First-principles data

1. hexagonal KYbO2 (potassium ytterbium oxide) (P6_3/mmc): r2SCAN Js 0.19 T; vs observed: KYbO2 (R-3m): saturation moment per atom 0.3675 μB (powder, 0.54 K, pulsed-field magnetization)
2. rhombohedral MnTa3Te8 (manganese tantalum telluride) (R3m): r2SCAN+rVV10 Js 0.075 T, spin polarization at the Fermi level -24 %